## InBa₃O (space group Pm-3m, cubic)
SevenNet-0 (machine-learned potential) results
volume: 34.1 Å³/atom

## Mo₃SnSe₈ (space group R-3, rhombohedral)
r²SCAN results
volume: 21.9 Å³/atom

## CdO (space group Fm-3m)
r²SCAN+D3(BJ) results
volume: 12.9 Å³/atom
experiment: volume = 12.94 Å³/atom (diffraction)

## SrCo2In2 (space group I4/mmm)
SevenNet-0 (machine-learned potential) results
volume: 21.6 Å³/atom

## Cd₆S₂Te₃Se (space group Cm, monoclinic)
PBEsol results
volume: 29.8 Å³/atom

## rubidium hydrogen sulfide (space group P2₁/m, monoclinic)
HSE06 results
volume: 27.2 Å³/atom

## In₅PBi₂Sb₂ (space group R3m, rhombohedral)
PBEsol results
volume: 33.9 Å³/atom

## BeZnSi2Bi4 (space group I-4)
HSE06 results
volume: 28.6 Å³/atom

## Al₃AsSb₂ (space group P-3m1, trigonal)
OFR2 results
volume: 21.4 Å³/atom

## Zn₂CdO₃ (space group Imm2, orthorhombic)
r²SCAN results
volume: 13.1 Å³/atom

## KTaO3 (space group Pm-3m)
r²SCAN results
volume: 12.8 Å³/atom
experiment: volume = 12.69 Å³/atom (298 K, diffraction)

## Ti₂BaN₃ (space group Immm, orthorhombic)
HSE03 results
volume: 13.2 Å³/atom

## CuMgP (space group P4/nmm, tetragonal)
PET-OMAD-S (machine-learned potential) results
volume: 14.8 Å³/atom

## GaIn₂ScN₄ (space group C2/m, monoclinic), +3% (010) biaxial strain
PET-MAD-S 1.6 (machine-learned potential) results
volume: 12.0 Å³/atom

## SnSi₃Ge₄ (space group P3m1, trigonal), at a pressure of 0.5 GPa
optB88-vdW results
volume: 23.9 Å³/atom

## elemental silicon (space group Cmcm, orthorhombic)
HSE06 results
volume: 14.9 Å³/atom
experiment: Si (Fd-3m): volume = 20.02 Å³/atom (298 K, diffraction)

## r-boron nitride (space group R3m, rhombohedral), -1% axial strain in the [11-20] direction
GFN1-xTB (tight binding) results
volume: 9.2 Å³/atom
experiment: unstrained BN (F-43m): volume = 5.91 Å³/atom (diffraction)

## Sc2Cu2S2TeSe (space group Cm)
HISS results
volume: 21.2 Å³/atom

## rhombohedral barium bismuth oxide, +1.6% axial strain in the [0001] direction
r²SCAN+D3(BJ) results
volume: 16.5 Å³/atom
experiment: unstrained BaBiO3 (R-3): volume = 16.58 Å³/atom (diffraction)

## Al₂InYN₄ (space group I-4, tetragonal)
PET-OMAD-S+D3(BJ) (machine-learned potential) results
volume: 12.9 Å³/atom

## RuSn2 (space group I4/mcm), +1% biaxial strain in the (110) plane
HSE06 results
volume: 19.5 Å³/atom
experiment: unstrained RuSn2 (I4/mcm): volume = 19.37 Å³/atom (diffraction)

## Nb₂Hf₂C₃N (space group Pmmm, orthorhombic)
HSE06 results
volume: 11.6 Å³/atom

## AgKF₆ (space group R-3m, rhombohedral), at a pressure of 6 GPa
r²SCAN results
volume: 12.7 Å³/atom

## ε-Ti2N (space group P42/mnm), -2% biaxial strain in the (110) plane
LDA results
volume: 11.4 Å³/atom
experiment: unstrained Ti2N (P42/mnm): volume = 12.37 Å³/atom (diffraction)

## yttrium orthoniobate (space group P2/c, monoclinic), +2.4% axial strain in the [100] direction
SOGGA results
volume: 12.1 Å³/atom
experiment: unstrained YNbO4 (C2/c): volume = 12.22 Å³/atom (diffraction)

## ZnLiY₄ (space group P4/mmm, tetragonal)
MACE-MPA-0 (machine-learned potential) results
volume: 26.9 Å³/atom

## cobalt diarsenide (space group P2₁/c, monoclinic), -0.5% axial strain in the [010] direction
PET-OMat-S (machine-learned potential) results
volume: 15.6 Å³/atom
experiment: unstrained CoAs2 (P21/c): volume = 15.42 Å³/atom (diffraction)

## Au₂N₂C₂SO (space group Pm, monoclinic)
PET-OMat-S+D3(BJ) (machine-learned potential) results
volume: 17.8 Å³/atom

## BiSc₂KO₆ (space group R3, rhombohedral), at a pressure of 8 GPa
TM results
volume: 12.9 Å³/atom

## rock-salt InAs (space group Fm-3m), -4.5% uniaxial strain along [110]
HISS results
volume: 22.1 Å³/atom
experiment: unstrained InAs (F-43m): volume = 27.79 Å³/atom (diffraction)

## Zr₃C₂N (space group I4/mmm, tetragonal)
MS-PBEl results
volume: 12.8 Å³/atom

## Hf₅BN₄ (space group I4/m, tetragonal), at a pressure of 3 GPa
PBEsol results
volume: 11.7 Å³/atom